Computed values

Cd1 Pt1 Sc1 (I4mm)
functional: phonons alone in r2SCAN, at 300 K
r2SCAN electron mean free path at 300 K: 6.4 nm

In1 Na1 Te1 (Cmcm)
functional: r2SCAN+rVV10
formation energy from the elements: -0.7 eV per atom

Cu8 P1 (I4/mmm)
functional: a learned potential, at 300 K with vibrations, on a structure that the potential relaxed and DFT didn't
V(300 K) from an ML potential including phonons: 11.91 Å³/atom

Bi1 Pd5 (P$\bar{6}$2m)
functional: DFT (r2SCAN)
mean atomic volume: 16 Å³/atom

Ba1 La2 O5 Pt1 (P4/mbm)
functional: a learned potential, quasi-harmonic to first order, on a structure that the potential relaxed and DFT didn't
MLIP-predicted c-axis CTE at 300 K: 6.0 ppm/K

Ra2SrCa (P4/mmm)
functional: DFT-PBEsol
ρ$_{calc}$: 4.31 g/cm³
DOS at E$_F$: 1.18 per eV per atom

NaInSe2 (R-3m)
functional: r2SCAN+rVV10 with independent particles and HSE06's gap
independent-particle electronic dielectric constant: 6.64
spread of the absorption onset energy E$_{onset}$ between polarisations: 0.16 eV
photovoltaic efficiency limit for an absorber thickness of 500 nm: 10.4 %
abs. coeff. (589 nm): 0.00 per μm

Ge1 H1 K1 Si1 (P3m1), start: HSE06
functional: GW (G0W0@HSE06)
calculated band gap: 2.1 eV

Hg2 Si1 Te4 (I$\bar{4}$)
functional: evGW0
calculated band gap: 1.4 eV

Cl6 Li1 Rb2 Sb1 (P$\bar{3}$m1)
functional: r2SCAN+rVV10
formation energy from the elements: -1.8 eV per atom

Rh4 Tc1 (R$\bar{3}$m)
functional: DFT (r2SCAN)
calculated band gap: 0.0 eV

Bi1 Li1 S2 (P$\bar{3}$m1)
functional: r2SCAN+D4
mean atomic volume: 21 Å³/atom

Ba3Pt2Sb2 (R-3m)
functional: r2SCAN+rVV10
ρ$_{calc}$: 6.76 g/cm³
E$_{hull}$ (compound itself excluded from the hull): 119 meV per atom
atomization energy per atom: 4.50 eV per atom
DOS at E$_F$: 0.47 per eV per atom

LiBaSn3 (R-3m)
functional: DFT (r2SCAN)
formation energy from the elements: -0.5 eV per atom

Cs1 O4 Rb1 Se1 (P3m1)
functional: DFT (r2SCAN)
ω$_{max}$(Γ) without LO-TO splitting: 903 cm⁻¹
position of the strongest IR band: 841 cm⁻¹
ratio of strongest-line to total infrared intensity (I$_{max}$/I$_{tot}$): 24 %
maximum IR mode intensity: 515 km/mol per formula unit
volume-normalized sum of all IR mode intensities: 14.54 km/mol per Å³

CaMgGaN (Cmcm)
functional: the learned potential PET-MAD, at its own relaxed structure and not DFT's
MLIP-relaxed volume: 17.82 Å³/atom
MLIP formation energy (MLIP-relaxed structures): -0.770 eV per atom
ΔE$_{MLIP}$ vs. competing phases (all phases MLIP-relaxed): 68 meV per atom

Hf2 Si2 Ta1 (P4/mbm), wavelength: 633, thickness: 10
functional: DFT-PBEsol
lowest principal plasma energy: 3.57 eV
ω$_p$,mid/ω$_p$,max (principal values): 1
reflectivity at 633 nm: 49 %
localized surface plasmon resonance quality factor −ε$_1$/ε$_2$ at 633 nm: 0.00
color coordinate L*: 75
a*: 1

InSiTe3 (P-31m)
functional: r2SCAN+rVV10
ρ$_{calc}$: 5.58 g/cm³
E$_{hull}$ (compound itself excluded from the hull): -53 meV per atom
atomization energy per atom: 3.29 eV per atom

B3 Hf2 Sn1 (P$\bar{6}$m2)
functional: DFT (r2SCAN)
mean atomic volume: 13 Å³/atom

Ba2AlNbO6 (P-3m1)
functional: DFT (r2SCAN)
mean atomic volume: 13 Å³/atom

H2 I2 Pt1 Rb2 (Pmm2)
functional: r2SCAN+rVV10
ρ$_{calc}$: 4.71 g/cm³
E$_{hull}$ (compound itself excluded from the hull): 197 meV per atom
atomization energy per atom: 2.98 eV per atom

B3 Na3 O9 Sm2 (Ama2)
functional: DFT (r2SCAN)
remark: 4f moments left out
magnetic moment per atom: 0.0 Bohr magnetons per atom

δ-aluminum oxide hydroxide (Pmn2$_1$)
functional: hybrid DFT (HSE06)
remark: without LO-TO splitting
highest Γ-point phonon frequency: 2874 cm⁻¹
observed: AlO(OH) (boehmite, orthorhombic, Cmc21): highest zone-centre phonon = 3290 cm⁻¹ (powder, 300 K, FTIR)

LaBi2Te2I5 (P21/m)
functional: HSE06+D3
magnetic moment per atom: 0.0 Bohr magnetons per atom